CaMnAsBr in Pmm2
functional: PBEsol
remark: not the ground state
density of states within about 0.2 eV of the Fermi level: 0.227 states/eV per atom
mean Fermi velocity: 2.951 10⁵ m/s
spin polarisation near the Fermi level: -26.98 %
largest spin moment on one atom: 4.256 μB

TiSiC2 in P3m1, No. 156, uniaxial strain ε = -1% along [0001]
functional: PBEsol
remark: without LO-TO splitting
highest zone-center phonon: 721 cm-1

In4PAs3 in R3m, No. 160
functional: MACE-MPA-0 (machine-learned potential)
remark: without LO-TO splitting
highest zone-center phonon: 302 cm-1

BaFeCoAs2 in I-4m2, -1% biaxial strain in the (001) plane
functional: PET-OMat-S (machine-learned potential)
volume: 20 Å³/atom

ScCu2InO4 in C2/m, No. 12, (010) biaxial strain, ε = -4.5%
functional: LDA
electron effective mass: 0.52 m_e

Al3PAs2 in P3m1, No. 156
functional: AM05
hole mass (harmonic mean over directions): 0.312 m_e

PrHg2 in P6/mmm, +2.4% shear strain between [1-100] and [0001]
functional: SCAN
remark: not the ground state; doubtful: it relaxed to a cell whose proportions differ from the given one's by over 8%
density of states within about 0.2 eV of the Fermi level: 1.129 states/eV per atom
mean Fermi velocity: 2.627 10⁵ m/s
spin polarisation near the Fermi level: 65.37 %
largest spin moment on one atom: 2.223 μB
energy relative to the unstrained cell: -5.222 meV/atom
shear stress: 0.481 GPa

shcherbinaite (vanadium(V) oxide), at a pressure of 2 GPa
functional: r2SCAN+D3(BJ)-ATM
volume: 12 Å³/atom
experiment: V2O5 (Pmmn) at ambient pressure: volume = 12.91 Å³/atom (diffraction)

PZT 50/50 in R3m, No. 160, (0001) biaxial strain, ε = -1.6%
functional: CHGNet 0.3.0 (machine-learned potential)
energy relative to the unstrained cell: 4.712 meV/atom
mean in-plane stress, positive in tension: -3.525 GPa

In3BN4 in P3m1, No. 156
functional: r2SCAN
hole mass (harmonic mean over directions): 0.172 m_e

titanium phosphide in Fm-3m, No. 225
functional: PET-OMAD-S (machine-learned potential)
bulk modulus: 145 GPa

γ-TaNO, (001) biaxial strain, ε = +3%
functional: HSE06@PBE
calculated band gap: 3.5 eV
experiment: unstrained TaNO (C2/m): band gap = 2.03 eV (powder, optical)

Ge2SbInTe5 in P3m1, -1.2% biaxial strain in the (0001) plane
functional: rVV10
volume: 31 Å³/atom

Ba2SnPbO6 in P4/mmm, No. 123, at a pressure of 8 GPa
functional: r2SCAN
lattice constant a: 4.143 Å
lattice constant c: 8.296 Å
density: 8.123 g/cm³
mean distance to the nearest neighbour: 2.219 Å
shortest distance from Ba to its first shell of neighbours: 2.903 Å
longest distance from Ba to its first shell of neighbours: 2.960 Å

Ti6BC3 in Amm2, No. 38
functional: PET-OMat-S (machine-learned potential)
shear modulus (Hill average): 135.3 GPa
Young's modulus (Hill average): 327.8 GPa
Poisson's ratio (Hill average): 0.211
longitudinal speed of sound in a polycrystal: 8.525 km/s
transverse speed of sound in a polycrystal: 5.160 km/s
elastic Debye temperature: 765.5 K

GeSi2N4 in Imma, No. 74, uniaxial strain ε = +1.2% along [100]
functional: PBEsol
energy relative to the unstrained cell: 2.043 meV/atom
uniaxial stress, positive in tension: 6.313 GPa

TiNbGe2 in Cmmm, No. 65, shear strain of +3.6% between the [010] and [001] directions
functional: LAK
density of states within about 0.2 eV of the Fermi level: 0.421 states/eV per atom

AlGaO3 in R3c, No. 161, (11-20) biaxial strain, ε = -2%
functional: PBE+D3
calculated smallest direct gap: 3.837 eV
experiment: AlGaO3 (alloy, R-3c): band gap = 6.45 eV (film, XPS energy-loss onset)

GeSiO4 in Cmmm, on the lattice of SnSiO4
functional: PBEsol
remark: without LO-TO splitting
highest zone-center phonon: 710 cm-1

LiGaSSe in I212121, No. 24
functional: PBE
hole mass (harmonic mean over directions): 0.515 m_e
shear modulus (Hill average): 19.68 GPa
Young's modulus (Hill average): 50.78 GPa
Poisson's ratio (Hill average): 0.290
longitudinal speed of sound in a polycrystal: 4.377 km/s

Cs2Pb2Cl3I3 in P-4m2, No. 115
functional: PBE
remark: without LO-TO splitting
highest zone-center phonon: 193 cm-1

TiAg in Pm-3m, No. 221, using the LuAg cell parameters
functional: WC
remark: without LO-TO splitting
highest zone-center phonon: 113 cm-1

BaPbZr2O6 in Amm2, No. 38, (001) biaxial strain, ε = +1.5%
functional: PBEsol
remark: doubtful
hole mass (harmonic mean over directions): 1.408 m_e

InAgO in P-42m, No. 111
functional: SevenNet-0 (machine-learned potential)
formation energy: -0.4 eV/atom